crystal	symmetry	system	experimental value	functional	remark	result
tetragonal CaTi2Bi2O (001) surface	P4/mmm, No. 123	-	-	r²SCAN	-	work function 2.96 eV
orthorhombic titanyl sulfate	Pnma, No. 62	-	-	r²SCAN+rVV10	-	net spin moment 0.00 Bohr magnetons per atom
cubic Ge3Sb4O12 (110) surface	I-43d, No. 220	-	-	r²SCAN+rVV10	-	electron affinity at the semilocal level 2.75 eV; semilocal ionization energy 6.68 eV
tetragonal Ti2WPd	P4/mmm, No. 123	-	-	r²SCAN	-	volumetric mass density 10.20 g cm⁻³; decomposition energy (negative if stable) -2 meV per atom; E_coh 5.71 eV per atom; total density of states (TDOS) at EF 0.63 per eV per atom
leiteite (zinc metaarsenite)	-	-	-	r²SCAN+D4	-	net spin moment 0.00 Bohr magnetons per atom
trigonal Hf2MoC3	P-3m1, No. 164	Se_i	-	r²SCAN	-	ΔM_tot of the cell on adding one Se atom 0.00 μ_B
BaCaGaF7	P2/c	-	-	r²SCAN	-	shear modulus of elasticity 28 GPa; elastic modulus (E) 75 GPa
CoAl31	Pm-3m	(211) surface, no spin	-	r²SCAN	-	surface energy per unit area 1.10 J/m2
triclinic PdV2O6	P-1, No. 2	-	-	r²SCAN+U	-	site magnetic moment (max.) 1.12 μ_B; magnetisation μ0M 0.00 T; energy gain of the FM state over the most stable alternative spin configuration -13 meV per magnetic atom
tetragonal V2W4Mo3	I4/mmm, No. 139	-	-	r²SCAN	-	bulk modulus B 277 GPa
monoclinic Bi2GaO5 (001) surface	Cc, No. 9	-	-	r²SCAN	may be polar	surface energy per unit area 0.69 J/m2
SrZn2N2	P-3m1	-	-	derived from a search for surface states (r²SCAN)	-	surface-to-bulk band gap ratio (semilocal DFT) 96 %
orthorhombic Fe3Sn	Pmmn, No. 59	-	Fe3Sn (P63/mmc): saturation moment per atom = 1.7 μB (single crystal, 2 K, SQUID magnetometry)	r²SCAN	-	net spin moment 2.02 Bohr magnetons per atom
hexagonal ScMgIn (10-12) surface	P63/mmc, No. 194	-	-	r²SCAN	-	surface energy per unit area 1.14 J/m2
CoAlGe	P21/m	(100) surface, no spin	-	r²SCAN	-	surface energy per unit area 0.91 J/m2
monoclinic ordered BeGeAs1.5P0.5 (20-1) surface	C2, No. 5	-	-	r²SCAN	-	surface energy per unit area 1.02 J/m2
ZrNb2C3	Immm	(101) surface	-	RPA, on RPBE's structures	-	RPA adsorption energy of CO -1.16 eV
rhombohedral Ni3RhGa4	R3, No. 146	-	-	r²SCAN	-	E_f -0.45 eV per atom
orthorhombic TlSO3F	Pnma, No. 62	-	-	HSE	-	E_f -1.51 eV per atom
tetragonal Nb3As	P42/n, No. 86	-	-	r²SCAN	-	Wulff shape elongation 1.19; Wulff shape flatness 1; Wulff area ratio A_{hkl}/A_total for the dominant form 44 %; mean specific surface energy of the Wulff polyhedron 1.94 J/m2; 5 nm particle formation energy -0.239 eV per atom; Wadell sphericity of the Wulff polyhedron 0.94
orthorhombic Ba2Ta2O7	Cmcm, No. 63	-	-	r²SCAN+rVV10	-	volumetric mass density 7.77 g cm⁻³; decomposition energy (negative if stable) 20 meV per atom; E_coh 7.08 eV per atom
wurtzite ZnS	P63mc	-	density = 4.089 g/cm³ (wurtzite 2H, X-ray density); ZnS (phase not stated): cohesive energy = 615.51 kJ/mol (standard enthalpy of atomisation at 298 K)	r²SCAN	-	volumetric mass density 4.13 g cm⁻³; decomposition energy (negative if stable) -598 meV per atom; E_coh 3.18 eV per atom
Mn2Pt5Al	Cmmm	-	-	r²SCAN	-	site magnetic moment (max.) 4.09 μ_B; magnetisation μ0M 0.91 T; abs(P(EF)) 37 %; energy gain of the FM state over the most stable alternative spin configuration 13 meV per magnetic atom
Ca2Pt3O8	R-3m	-	-	DD-r²SCANH with spin-orbit coupling	-	Eg^dir − Eg (DD-r2SCANH) 0.16 eV